Simulation summary

Crystal; Symmetry; Case; Method; Remark; Result; observed
MAX-phase GaNb2C; -; -; vdW-DF2; -; electronic density of states near the Fermi level (within about 0.2 eV) 0.505 states/eV per atom; -
ZnCu2Mg; No. 65; on the lattice of MgPd2Zn; DFT-PBEsol; -; "electronic density of states near the Fermi level (within about 0.2 eV) 0.294 states/eV per atom; mean Fermi velocity ⟨v_F⟩ 10.77 10⁵ m/s; intraband plasma frequency ω_p (isotropic average) 8.616 eV; mean ρ_0 × λ over crystal directions 8.124 10⁻¹⁶ Ω m²"; -
Ge13C; No. 119; +2% biaxial strain in the (001) plane, other dimensions held; DFT-HSE06; -; "electronic density of states near the Fermi level (within about 0.4 eV) 0.050 states/eV per atom; ΔE vs. the undeformed cell 9.503 meV per atom; average in-plane stress (tensile positive) 3.426 GPa"; -
wurtzite AlP; No. 186; +2% biaxial strain in the (0001) plane, other dimensions held; DFT-r2SCAN; -; "ΔE vs. the undeformed cell 11.13 meV per atom; average in-plane stress (tensile positive) 4.184 GPa"; -
Sc2PdCu; P4/mmm; -; PET-OMAD-S (machine-learned potential); -; "second-order elastic constant C44 52.40 GPa; ν_H 0.320; longitudinal wave velocity of the polycrystalline aggregate 4.951 km s⁻¹; shear sound speed (polycrystalline) 2.549 km s⁻¹; Debye temperature from elastic constants 330.8 K"; -
ZnFe2Y3; No. 123; -; DFT-PBEsol; -; "electronic density of states near the Fermi level (within about 0.2 eV) 1.476 states/eV per atom; spin polarization P close to the Fermi level -59.60 %; maximum atom-resolved spin moment 1.780 μB"; -
Al2Ga3N3P2; No. 160; -; DFT-r2SCAN; -; electronic density of states near the Fermi level (within about 0.2 eV) 0.056 states/eV per atom; -
Cu2NiSiO4; P2/m; -; DFT-r2SCAN; without LO-TO splitting; maximum zone-center phonon frequency (no LO-TO splitting) 796 cm⁻¹; -
CoLuPO; No. 129; -1.5% biaxial strain in the (001) plane; PBEsol+DMFT; -; calculated energy gap 0.00 eV; -
AlB2-type HfB2; -; +1.5% biaxial strain in the (10-10) plane; DFT-PBEsol; -; frequency of the lowest Γ-point optical mode (negative values denote imaginary frequencies) 425.4 cm⁻¹; -
SnO2; No. 61; +1% biaxial strain in the (001) plane; CAM-B3LYP; doubtful: this method may have relaxed the cell to another structure than the given one; calculated E_g^dir 5.380 eV; SnO2 (P42/mnm): band gap 3.6 eV (n-type)
PdCsO6Cl; No. 149; -; DFT-r2SCAN; -; frequency of the lowest Γ-point optical mode (negative values denote imaginary frequencies) 53.07 cm⁻¹; -
CuLi4NBrCl; No. 44; -; MACE-MPA-0+D3(BJ) (machine-learned potential); -; incompressibility 36 GPa; -
MoN2; No. 187; -2% biaxial strain in the (0001) plane; SCAN; -; calculated energy gap 1.02 eV; -
ZnCs2GeTe4; No. 121; -; evGW0@PBEsol; -; calculated energy gap 1.93 eV; -
ZnCd6S7; No. 160; -; Stillinger-Weber (force field); -; frequency of the lowest Γ-point optical mode (negative values denote imaginary frequencies) 37.98 cm⁻¹; -
WCo8; I4/mmm; -; DFT-PBEsol; -; incompressibility 257 GPa; -
chalcopyrite GaAgS2; -; +1.5% uniaxial strain along [001], other dimensions held; PET-MAD-S 1.6 (machine-learned potential); without LO-TO splitting; maximum zone-center phonon frequency (no LO-TO splitting) 337 cm⁻¹; unstrained GaAgS2 (I-42d): highest zone-centre phonon 368.3 cm⁻¹ (E(TO) mode)
Nb3Ge5As; No. 5; -; PET-MAD-S 1.6 (machine-learned potential); without LO-TO splitting; maximum zone-center phonon frequency (no LO-TO splitting) 249 cm⁻¹; -
Ag4SiGeSe6; No. 8; -; PET-OMat-S (machine-learned potential); -; frequency of the lowest Γ-point optical mode (negative values denote imaginary frequencies) 24.54 cm⁻¹; -
WVNbSi6; No. 42; -; DFT-PBEsol; -; mean atomic volume 13.5 A^3/atom; -
Hf2ZrS2Se4; No. 5; -; HISS; -; calculated E_g^dir 2.296 eV; -
BeMgSrN2; No. 107; -; DFT-HSE06; -; "calculated E_g^dir 1.286 eV; harmonic mean of the directional hole effective masses 0.698 m0"; -
Rh8CuAu; P4/m; -; LAK; doubtful: it includes the strain energy of another functional's geometry; enthalpy of mixing ΔH_mix from the I4/m end members Rh4Cu and Rh4Au -1.599 meV per atom; -